[r2SCAN meta-GGA] Ca₃La₆BC₂Sn₃ (C2/m): mean atomic volume = 27.9 Å^3/atom
[PET-OMat-S (machine-learned potential)] Cd₂Hg₃STe₄ (Cm): mean atomic volume = 34.6 Å^3/atom
[r2SCAN meta-GGA] In2Al2PSb3 (Cmm2): mean atomic volume = 29.6 Å^3/atom
[PET-OMat-S (machine-learned potential)] intermetallic MoRu₃Ni₂ (Amm2): mean atomic volume = 13.2 Å^3/atom
[MACE-MPA-0 (machine-learned potential)] intermetallic MgPd₂Ag₆ (C2/m): mean atomic volume = 17.3 Å^3/atom
[PET-MAD-S 1.6 (machine-learned potential)] intermetallic Cu₆Zn₅Al (Cmmm): mean atomic volume = 12.5 Å^3/atom
[EAM (force field)] intermetallic Au₂Ag₃ (C2/m): mean atomic volume = 16.8 Å^3/atom
[PET-OMat-S (machine-learned potential)] WTiSiGe₃ (C2): mean atomic volume = 15.2 Å^3/atom
[r2SCAN meta-GGA] β-NaFeO2-type lithium thioindate: mean atomic volume = 22.9 Å^3/atom; vs observed: volume = 22.43 Å³/atom (diffraction)
[r2SCAN meta-GGA] intermetallic Nb₂Ta₃Al (R-3m): mean atomic volume = 18.1 Å^3/atom
[r2SCAN meta-GGA] intermetallic TaNb₆Ru₇ (C2/m): mean atomic volume = 15.8 Å^3/atom
[DFT (PBEsol)] intermetallic ScNi₃PtAu (R3m): mean atomic volume = 13.7 Å^3/atom
[MACE-MPA-0 (machine-learned potential)] MgCdZn₂Te₄ (magnesium cadmium zinc telluride) (Fmm2): mean atomic volume = 32.7 Å^3/atom
[PET-MAD-S 1.6 (machine-learned potential)] FrAu₃Se₂ (francium gold selenide) (C2/m): mean atomic volume = 31.7 Å^3/atom
[DFT (PBEsol)] YScNb₃C₄ (yttrium scandium niobium carbide) (Cm): mean atomic volume = 13.2 Å^3/atom
[r2SCAN+rVV10] avogadrite (potassium tetrafluoroborate) (Pnma): mean atomic volume = 12.9 Å^3/atom; vs observed: volume = 13.97 Å³/atom (diffraction)